orthorhombic InAlPAs (Pmm2) | HSE06 | calculated direct gap Eg,dir 1.868 eV
orthorhombic Rb2SnBrI3 (Immm), fixed Cs2SnBrI3 cell | DD-r2SCANH+SOC | calculated direct gap Eg,dir 1.568 eV
beta-cristobalite silicon(IV) oxide (I-42d) | DD-PBE0 | calculated direct gap Eg,dir 10.44 eV; vs experiment: SiO2 (P42/mnm): optical gap = 8.75 eV (single crystal, 290 K, optical absorption threshold)
orthorhombic RbKAuAs (Ama2), under 6 GPa pressure | HSE06 | calculated direct gap Eg,dir 1.544 eV
monoclinic Pb2BiNbO6 (C2/m) | HSE06 | calculated direct gap Eg,dir 2.867 eV
tetragonal Yb4Sb2O (I4/mmm), fixed Eu4Sb2O cell | HSE06 (remark: doubtful) | calculated direct gap Eg,dir 1.173 eV
Zr3PtS4Se2Te2 (P1) | B3PW91 | calculated direct gap Eg,dir 1.475 eV
triclinic Nb2O2IBr3 (P1) | HSE06+D3(BJ) | calculated direct gap Eg,dir 1.964 eV
orthorhombic SiGe (I212121) | GW (G0W0@PBE) | calculated direct gap Eg,dir 1.086 eV
LaTaO4 (C2/m), on the lattice of LuTaO4 | revPBE0 | calculated direct gap Eg,dir 6.438 eV
L21 TaFe2Al, +0.8% (110) biaxial strain | HSE06 | calculated direct gap Eg,dir 1.686 eV
diamond (carbon) | HSEsol | calculated direct gap Eg,dir 6.960 eV; vs experiment: smallest direct gap = 7.3 eV (diamond, 298 K)